First-principles data

compound  space group  case  method  volume [Å³/atom]  expt.
ordered Sn₀.₅Si₀.₅C  No. 186  under uniaxial strain of -1% in the [0001] direction  GGA-PBE  13  -
Cd₃In₂GeO₈  No. 8  -1% isotropic strain within the (001) plane  SevenNet-0+D3(BJ) (machine-learned potential)  14  -
Hf2CoCu  P4/mmm  -  r²SCAN  16  -
SbInNi₂O₆  No. 146  -  SevenNet-l3i5 (machine-learned potential)  11  -
B3 ZnO  -  -  GGA-PBEsol  12  ZnO (P63mc): volume = 11.90 Å³/atom (293 K, diffraction)
MoOS  No. 129  -  GGA-PBE  15  -
LuTiAl₂O₆  No. 123  2.5 GPa  MACE-MPA-0 (machine-learned potential)  10  -
CePd₂Si₂  No. 139  -0.8% isotropic strain within the (001) plane  GGA-PBEsol  17  -
Rb₆BiAs  No. 123  -  PBE+D3(BJ)  41  -
InLiO  P4/mmm  +1.5% biaxial strain in the (110) plane  GGA-PBEsol  13  -
cubic perovskite CsCdF3  Pm-3m  -  DFT-LDA  17  -
BAl₃N₄  No. 8  -  MACE-MPA-0 (machine-learned potential)  9  -
La2RuScO6  I4/m  -  MACE-MPA-0 (machine-learned potential)  13  -
tetragonal CaO2  I4/mmm  -  MACE-MPA-0 (machine-learned potential)  13  -
reidite (ZrSiO₄)  No. 88  -  GGA-PBEsol  10  volume = 10.09 Å³/atom (diffraction)
YAu₂  No. 139  -  GGA-PBEsol  20  -